First-principles data

Calculations on the (11-20) face of Cd$_{2}$SSe [P3m1] (4.2 Å film) with DFT (r2SCAN) yield a computed minimum direct energy gap of 2.654 eV. With HSEsol+SOC, we obtain for the (001) face of PbAl$_{2}$TiO$_{6}$ [C2/c] (8.3 Å film) a computed minimum direct energy gap of 3.542 eV. With HISS, we obtain for the (010) surface of Mg2GeSiO6 [P21/c] (10.1 Å film) a computed minimum direct energy gap of 5.621 eV. With DFT (r2SCAN), we obtain for the (110) face of Mg$_{2}$ZnN$_{2}$ [I4/mmm] (6.6 Å film) a computed minimum direct energy gap of 1.422 eV. With hybrid DFT (HSE06), we obtain for the (001) face of MgNb$_{2}$S$_{4}$ [Pnnm] (6.7 Å film) a computed minimum direct energy gap of 0.562 eV. With PBEsol+D3(BJ), we obtain for the (100) surface of Bi3InSe6 [Cmc21] (11.5 Å film) a computed minimum direct energy gap of 1.421 eV. Calculations on the (110) face of Al$_{2}$PSb [Pmc2$_{1}$] (10.6 Å film) with DFT (LDA) yield a computed minimum direct energy gap of 1.389 eV. Calculations on the (101) face of KGaPo$_{2}$ [I4/mcm] (11.0 Å film) with HISS yield a computed minimum direct energy gap of 2.007 eV. With evGW0@r2SCAN, we obtain for HfPt2S6 [R-3] a computed minimum direct energy gap of 2.500 eV. Calculations on SrTcO$_{3}$ [C2/m] with HISS yield a computed minimum direct energy gap of 2.132 eV. With DFT (LDA), we obtain for the (100) face of Cs$_{2}$TlCl$_{5}$ [I4mm] (19.3 Å film) a computed minimum direct energy gap of 2.286 eV. With hybrid DFT (HSE06), we obtain for a (111)-oriented film of Fr$_{2}$PtI$_{6}$ (about 13 Å thick (on the ordered crystal's own axes), with Rb for the outermost Fr) a computed minimum direct energy gap of 1.589 eV. Calculations on the (100) face of In$_{2}$Al$_{3}$N$_{5}$ [C2] (10.9 Å film) with hybrid DFT (HSE06) yield a computed minimum direct energy gap of 1.684 eV. Calculations on a two-dimensional structure of Na$_{2}$ZrCl$_{6}$ (sodium zirconium chloride) [R-3] (2 layers) with r2SCAN+D3(BJ) yield a computed minimum direct energy gap of 4.266 eV. Calculations on Pb2SSe [P4/nmm] with HSE03 yield a computed minimum direct energy gap of 0.651 eV. In experiments on PbS0.5Se0.5 (alloy, Fm-3m), the band gap is 0.33 eV (300 K). With hybrid DFT (HSE06), we obtain for Rb$_{2}$TeAt$_{6}$ [I4/m] a computed minimum direct energy gap of 1.891 eV. With DFT (r2SCAN), we obtain for the (010) face of Ga$_{3}$NPSb [Cm] (5.6 Å film) a computed minimum direct energy gap of 1.056 eV. Calculations on Ga$_{5}$As$_{3}$Sb$_{2}$ [I-4m2] with HISS yield a computed minimum direct energy gap of 1.133 eV. In the lab, GaAs0.6Sb0.4 (alloy, F-43m) shows a band gap of 0.95 eV (298 K, E0 transition; flash-evaporated films and bulk samples, optical measurement). With hybrid DFT (HSE06), we obtain for the (001) face of CaTiF$_{6}$ (calcium hexafluorotitanate) [Fm-3m] (12.3 Å film) a computed minimum direct energy gap of 6.767 eV. Calculations on In2O3 [Pbcn] with HSE06@PBE yield a computed minimum direct energy gap of 2.405 eV. Experimentally, In2O3 (Ia-3) has a band gap of 2.6 eV. With DFT (LDA), we obtain for the (010) face of InSb$_{3}$Se$_{6}$ [P2$_{1}$/m] (6.1 Å film) a computed minimum direct energy gap of 0.255 eV. With HISS, we obtain for the (100) face of MgZn$_{5}$O$_{6}$ [C2/m] (19.1 Å film) a computed minimum direct energy gap of 3.630 eV. Calculations on the (001) face of K$_{2}$TeBr$_{4}$I$_{2}$ [C2/m] (12.9 Å film) with DFT-PBEsol yield a computed minimum direct energy gap of 1.941 eV. Calculations on the (10-10) face of MgPb$_{3}$S$_{2}$Se$_{2}$ [R-3m] (5.9 Å film) with DFT-PBEsol yield a computed minimum direct energy gap of 0.664 eV.